ordered Bi2Te0.5S2.5 in C2/m | r2SCAN+rVV10 | modulus of rigidity: 16 GPa | Young's modulus: 41 GPa
Ti3Ni7 in C2/m, interstitial N | DFT-r2SCAN | binding energy of an extra nitrogen atom to the host lattice: 1.12 eV | relaxation volume of one N interstitial: 7.5 Å3 | change in the cell's net magnetic moment due to a single nitrogen interstitial: 0.00 μ_B
LiGdMo2O8 (lithium gadolinium molybdate) in P2/c, (100) facet | DFT-r2SCAN | surface energy σ: 0.3 J/m²
CaBiO2Cl in P21/m | DD-r2SCANH with spin-orbit coupling | calculated energy gap: 5.4 eV
t-lanthanum vanadate | DFT-r2SCAN | V/N: 15 A^3/atom; vs measured: LaVO4 (P21/c): volume 13.90 Å³/atom (293 K, diffraction)
Sr6Nb2O11 in P1, (1-21) surface | DFT-r2SCAN | surface energy σ: 1.0 J/m²
K2CuNbSe4 in Fddd, neutral Cu vacancy, Cu-rich | DFT-r2SCAN | energy of formation: 1.6 eV
CuAlTeS in Cc | DFT-HSE06 | calculated direct gap Eg^dir: 2.51 eV | calculated E_gap with SO coupling: 2.45 eV